Simulation summary

| Crystal | Space group | Case | Theory | Remark | Result | experiment |
|---|---|---|---|---|---|---|
| PtPb | P63/mmc | (10-10) surface, 7.6 Å film | DFT-PBE | - | average distance from each atom to its closest neighbor 2.789 Å; slab thickness between the outermost nuclei 6.061 Å; minimum distance between any two atoms 2.720 Å | - |
| wurtzite cadmium(II) telluride(10-10) | - | 12.1-Å-thick slab | PBE+D3 | - | computed min. direct gap 1.250 eV | CdTe (P63mc): band gap = 1.47 eV (film, UV-Vis absorption) |
| KCO2 | Pbam | (010) surface, 11.1 Å film | MACE-MPA-0 (machine-learned potential) | - | surface energy σ 1.18 J m-2 | - |
| Nb2N3 | P-3m1 | - | DFT-r2SCAN | - | formation energy per atom -0.91 eV/atom | - |
| InGaZnO4 | R3m | - | DFT-PBE | - | formation energy per atom -1.64 eV/atom | - |
| CuAl7 | C2/m | neutral antisite Cu on the Al sublattice (site 3 of 4), 32-atom supercell | DFT-PBEsol | - | mean outward displacement of first-shell atoms from the defect site -0.047 Å; maximum host-atom displacement Δr_max 0.085 Å | - |
| LiBiBr4 | C2/m | sheet, 2-layer | PBE+D3(BJ) | - | energy of cleavage 0.21 J m-2 | - |
| Si3C5 | P-43m | - | revPBE | - | bulk modulus 232 GPa | - |
| BiSb3S3Te3 | - | neutral S vacancy (next to 1 Bi and 2 Sb) in a sheet, 20 atoms per supercell, pure elements as reference | PET-OMat-S+D3(BJ) (machine-learned potential) | - | E_form 1.33 eV | - |
| Bi3Se2S | P-3m1 | (11-20) surface, 6.8 Å film | MACE-MPA-0 (machine-learned potential) | - | surface energy σ 0.15 J m-2 | - |
| C54 titanium digermanide(1 0 0) | Fddd | 3.7-Å-thick slab | DFT-PBEsol | - | surface energy σ 1.65 J m-2 | - |
| FeTeSe | Pmn21 | (100) surface, 5.6 Å film | DFT-PBEsol | doubtful | average distance from each atom to its closest neighbor 2.264 Å; slab thickness between the outermost nuclei 3.787 Å; minimum distance between any two atoms 2.170 Å | - |